First-principles data

Formula, Space group, System, Method, Remark, Result, experiment
Fe2Pt2Ni3, "Cmmm, #65", -, MACE-MPA-0 (machine-learned potential), -, volume 13 Å³ per atom, -
Be2Mg3Se2Te3, "R3m, #160", -, HSE06 hybrid DFT, -, calculated band gap 2.3 eV, -
CsYbO2, "R-3m, #166", -, MACE-MPA-0 (machine-learned potential), doubtful: it relaxed to a cell whose proportions differ from the given one's by over 8%, bulk modulus 54 GPa, -
ordered TiSe1.5Te0.5, "P-6m2, #187", uniaxial [0001] strain of +1.2%, v2-sregTM, -, density of states within about 0.4 eV of the Fermi level 0.607 states/eV per atom, -
TiPdGe, "Pnma, #62", (100)-plane biaxial strain: -1%, MACE-MPA-0 (machine-learned potential), -, "energy relative to the unstrained cell 2.353 meV/atom; mean in-plane stress, positive in tension -2.438 GPa", -
Cr4Fe2PtNi3, "P4mm, #99", -, DFT (PBEsol), doubtful, net magnetic moment 0.5 μB per atom, -
PtTaNbTe6, Cm, +1.5% biaxial strain in the (001) plane, HSE12s, -, calculated band gap 0.0 eV, -
Hf3Co2Ag3, "P-62m, #189", -, MS-B86bl, -, density of states within about 0.2 eV of the Fermi level 0.596 states/eV per atom, -
C2CdN2Se2, "P2_1/c, #14", -, r2SCAN+D3(BJ), -, hole mass (harmonic mean over directions) 1.289 m_e, -
ordered FeNi2In0.75Ga0.25, "Pm-3m, #221", -, PBEsol+DMFT, -, largest lasting moment of a d shell in the paramagnet 2.599 μB; largest instantaneous moment of a d shell 2.762 μB, -
Ca2BiI, R-3m, -, HSE06 hybrid DFT, -, formation energy -1.3 eV per atom, -
PbO, "Pnma, #62", -, rev-vdW-DF2, -, volume 19 Å³ per atom, "PbO (P4/nmm): volume 19.83 Å³/atom (295 K, diffraction)"
orthorhombic InS, Pnnm, -, TASK, -, calculated band gap 1.8 eV, "band gap 2.07 eV (β, orthorhombic, indirect)"
Mo2WMn6Si3, "C2/m, #12", -, HSE06 hybrid DFT, -, volume 12 Å³ per atom, -
NpAsS, "P4/nmm, #129", (001)-plane biaxial strain: +0.5%, r2SCAN meta-GGA, -, net magnetic moment 1.3 μB per atom, -
chalcopyrite CuAlSe2, -, uniaxial [001] strain of -1%, HSE06 hybrid DFT, -, lattice constant a 5.653 Å; lattice constant c 10.92 Å; density 4.727 g/cm³; mean distance to the nearest neighbour 2.409 Å; shortest distance from Cu to its first shell of neighbours 2.445 Å; longest distance from Cu to its first shell of neighbours 2.445 Å, "unstrained CuAlSe2 (I-42d): a = 5.604 Å; unstrained CuAlSe2 (chalcopyrite, I-42d): density 4.7 g/cm³"
TiCo2Ge, "Pm-3m, #221", -, r2SCAN meta-GGA, -, density 7.912 g/cm³; mean distance to the nearest neighbour 2.528 Å; lattice constant a 5.849 Å, -
CdPtF6, "P-31c, #163", -, r2SCAN meta-GGA, -, volume 14 Å³ per atom, CdPtF6 (R-3): volume 13.82 Å³/atom (diffraction)
CaCoGe, "P4/nmm, #129", -, DFT (PBEsol), -, formation energy -0.5 eV per atom, -
SrAg2F8, I422, -, PET-MAD-S 1.6 (machine-learned potential), -, formation energy -2.1 eV per atom, -
ordered CuIn0.5Al0.5S1.5Te0.25Se0.25, "P1, #1", under an applied pressure of 1.5 GPa, DFT (PBEsol), -, volume 20 Å³ per atom, -
Co6CdCu2Si3, "Cmmm, #65", -, EV93, -, density of states within about 0.4 eV of the Fermi level 0.760 states/eV per atom, -
ZrMoSi, "P-62m, #189", -, optPBE-vdW, doubtful: it includes the strain energy of another functional's geometry, energy relative to the Pnma structure 80.80 meV/atom, -
Mo2In2C, "P6_3/mmc, #194", -, DFT (PBEsol), -, volume 16 Å³ per atom, -
W3Co2Al3, "P-62m, #189", constrained to the Ti3Co2Al3 lattice, r2SCAN meta-GGA, -, elastic constant C33 229.5 GPa; elastic constant C44 77.28 GPa; Poisson's ratio (Hill average) 0.365; longitudinal speed of sound in a polycrystal 5.043 km/s; transverse speed of sound in a polycrystal 2.326 km/s; elastic Debye temperature 320.2 K, -
CsIF6, "R-3, #148", -, DFT (PBEsol), -, median energy of the optical transitions 7.883 eV, -
HfTiVTe6, "P3m1, #156", (0001)-plane biaxial strain: -1.6%, DFT-LDA, -, calculated band gap 0.0 eV, -
HfOI2, "R3m, #160", under an applied pressure of 0.5 GPa, HSE06+D3, -, volume 23 Å³ per atom, -
Ti2NbAl9, "C2/m, #12", -, DFT-LDA, doubtful: it includes the strain energy of another functional's geometry, formation energy -0.4 eV per atom, -
Ti2ZnBr4, "C2/m, #12", -, r2SCAN+rVV10, doubtful: the gap is so narrow that the bands may be inverted, mean electron effective mass 1.35 electron masses, -
MnGaGe, P4/nmm, spins ferromagnetic, DFT-LDA, doubtful: the result may owe much to the strain of another method's geometry, net magnetic moment 0.7 μB per atom, "MnGaGe (Cu2Sb type, P4/nmm): saturation moment per atom 0.553 μB"
SrSiO3, "Pm-3m, #221", -, GAM, -, mean electron effective mass 0.29 electron masses, -